vdW-DF-cx predicts that In2TaS2 in R-3m has a crystallographic density D_x of 7.30 g cm⁻³ and a Fermi-level density of states of 0.549 per eV per atom.
DFT-PBEsol predicts that Ni2Ga3 in P-3m1 has an intrinsic (phonon-limited) resistivity along the easy transport direction at room temperature of 6.51 uOhm cm, a resistivity anisotropy ρ_max/ρ_min of 1.47, a resistivity due to phonon scattering at 77 K, calculated with Ziman's formula of 1.01 uOhm cm, a temperature coefficient of the phonon-limited resistivity at room temperature of 0.37 % per K, a τ_Drude(300 K) of 22.3 fs and a plasma frequency (PBEsol) of 5.49 eV.
DFT-r2SCAN predicts that Li2CuSiP in Imm2 has a net magnetization of 0.00 μ_B/atom.
DFT-r2SCAN predicts that NaTi2Ni3Bi3 in Imm2 has a cell volume per atom of 19.0 Å³/atom.
DFT-r2SCAN predicts that Ba2FeIO6 in Fm-3m has a m_h* along the heaviest direction of 0.32 m_0, a splitting between the top two valence bands at the VBM of 1.82 eV, a minimum energy separation to the next conduction band for states near the CBM of 0.02 eV and a minimum energy spacing between the highest and second-highest valence bands near the band edge of 1.54 eV.
r2SCAN+rVV10 predicts that PrAgBr4 in P3 has a ΔH_f of -1.57 eV per atom.
DFT-r2SCAN gives TlTaO3 in P4/nmm a ΔH_f of -2.38 eV per atom.
DFT-HSE06 gives Li4SrSb2 in R-3m a calculated minimum direct band gap of 2.06 eV.
r2SCAN+rVV10 gives CsRbPtP2 in Cmcm a calculated bandgap energy of 0.77 eV.
In experiments on Ag3AuSe2 (I4132), the band gap is 0.9 eV (powder, diffuse reflectance). DFT-HSE06 gives Ag3AuSe2 in Cmme a calculated bandgap energy of 1.58 eV.
DFT-r2SCAN predicts that garnet-type Ca3Lu2Ge3O12 has a cell volume per atom of 12.9 Å³/atom.
DFT-HSE06 gives KNaTe3 in Pmmn a calculated minimum direct band gap of 1.27 eV.
DFT-PBEsol gives BaRh2Al2 in I4/mmm (wavelength: 633, thickness: 10) a metric chroma (C*) of 4, a flat-surface absorptance averaged over the solar spectrum of 37 %, a T_vis (daylight, 10 nm thick film) of 23 %, a spectral width of the hyperbolic region of 0.00 eV and a reflectance contrast between polarisations at 633 nm of 4 points.
DFT-r2SCAN gives pyrite IrTe2 a ΔH_f of -0.25 eV per atom.
DFT-PBEsol predicts that Lu2NiRu in Fm-3m has a cell volume per atom of 17.4 Å³/atom.
Measurements on AgGa (Pm-3m) find a volume of 15.94 Å³/atom (diffraction). DFT-r2SCAN predicts that AgGa in Pnma has a cell volume per atom of 17.4 Å³/atom.
PBEsol, harmonic predicts that Na2LiCrF6 in Fm-3m has a minimum PBEsol ω_opt at Γ (< 0 if imaginary) of -119 cm^-1, a highest zone-centre vibrational frequency in PBEsol neglecting LO–TO splitting of 586 cm^-1, a lowest cell-doubling zone-boundary phonon frequency from PBEsol (imaginary frequencies given as negative) of -118 cm^-1, a most negative phonon frequency (PBEsol, 0 if no imaginary modes) of -119 cm^-1 and a maximum phonon frequency (PBEsol) of 644 cm^-1.
DFT-r2SCAN gives YRu2RhB2 in Cmmm a current spin polarization P (majority minus minority) of 0.0 %, a minimum plasma frequency over all directions of 3.43 eV, a plasma frequency maximized over polarization directions of 5.33 eV, a resistivity scaling figure of merit ρ_0 × λ of 12.4 10⁻¹⁶ Ω m², a best-axis resistivity scaling figure of merit ρ_0 × λ of 8.2 10⁻¹⁶ Ω m² and a resistivity scaling figure of merit ρ_0 × λ (worst axis) of 18.2 10⁻¹⁶ Ω m².
the Wannier-Mott model (on r2SCAN's masses and permittivity) predicts that Cs2LiInCl6 in Fm-3m has a Wannier-Mott exciton binding energy of 0.580 eV and a Wannier exciton Bohr radius a_X of 4.2 Å.
r2SCAN+rVV10 predicts that Na4BaP2 in R-3m has a net magnetization of 0.00 μ_B/atom.
DFT-r2SCAN predicts that BiScO3 in R3c has an energy relative to the most stable decomposition products of 27 meV atom⁻¹.
HSE06 without dispersion (on r2SCAN+D4's structures) gives Sb3AsO2S4 in P1 (scheme: MBD-FI, parts: layers) a HSE06 interlayer binding energy without van der Waals correction of 3.1 meV Å⁻².
DFT-r2SCAN predicts that Os2MoAl in Fm-3m has a crystallographic density D_x of 14.62 g cm⁻³, an energy relative to the most stable decomposition products of 92 meV atom⁻¹, a cohesion energy of 6.55 eV per atom and a Fermi-level density of states of 0.46 per eV per atom.
r2SCAN+rVV10, for the best-conducting or the mean polarisation gives NiAs-type VP (remark: above a zero of ε1 at 0.44 eV that is too damped to count) an energy ħω_pl of the lowest plasma resonance (highest-conductivity or mean polarisation) of 21.50 eV.